With r2SCAN+U, we obtain for NaCo2AuO4 in #187 a V/N of 10.2 Å^3/atom. Calculations on GaSiP in #4 with DFT-HSE06 yield a V/N of 21.9 Å^3/atom. Calculations on SrCaPd in #62 with DFT-r2SCAN yield a V/N of 29.8 Å^3/atom. Calculations on Sr4InGe3 in Imm2 with DFT-r2SCAN yield a V/N of 30.7 Å^3/atom. With r2SCAN+rVV10, we obtain for Zn2SeCl2 in #5 a V/N of 24.4 Å^3/atom. Calculations on lithium metavanadate in #161 with DFT-r2SCAN yield a V/N of 9.4 Å^3/atom. With r2SCAN+rVV10, we obtain for Tl2Mo2O7 in #15 a V/N of 17.9 Å^3/atom. Calculations on Sr2La2Sb3 in #199 with DFT-r2SCAN yield a V/N of 34.4 Å^3/atom. With DFT-r2SCAN, we obtain for barium carbonate in #155 a V/N of 17.0 Å^3/atom. Measurements on BaCO3 (Pnma) find a volume of 15.23 Å³/atom (diffraction). With DFT-r2SCAN, we obtain for gallium oxide bromide in #59 a V/N of 18.2 Å^3/atom. Calculations on K2MoS2 in #148 with DFT-PBEsol yield a V/N of 24.2 Å^3/atom. With DFT-r2SCAN, we obtain for SrPbBr2F2 in #99 a V/N of 22.2 Å^3/atom. Calculations on bismuth selenide iodide in #62 with r2SCAN+rVV10 yield a V/N of 34.0 Å^3/atom. In the lab, it shows a volume of 32.34 Å³/atom (293 K, diffraction). Calculations on CaSiP2 in #122 with r2SCAN+rVV10 yield a V/N of 21.4 Å^3/atom. With r2SCAN+rVV10, we obtain for RbGaBr4 in Pnma a V/N of 34.9 Å^3/atom. Calculations on NbSBr in #160 with r2SCAN+D4 yield a V/N of 21.0 Å^3/atom. With DFT-r2SCAN, we obtain for ScNiAsH in #187 a V/N of 12.2 Å^3/atom. With DFT-r2SCAN, we obtain for NaMgMnGe2 in #129 a V/N of 20.7 Å^3/atom. Calculations on Ca2CoGa4Ge2 in #139 with DFT-r2SCAN yield a V/N of 18.9 Å^3/atom. With DFT-r2SCAN, we obtain for Tl2SrS2 in #166 a V/N of 30.2 Å^3/atom. With DFT-r2SCAN, we obtain for WMo2Te2O15 in #1 a V/N of 12.3 Å^3/atom. With DFT-r2SCAN, we obtain for sodium metaborate in #62 a V/N of 12.9 Å^3/atom. Measurements on NaBO2 (R-3c) find a volume of 11.08 Å³/atom (diffraction). Calculations on CuNH2 in #63 with optB86b-vdW yield a V/N of 10.6 Å^3/atom. Calculations on CsPb2Br5 in #65 with HSE06+D3 yield a V/N of 37.7 Å^3/atom.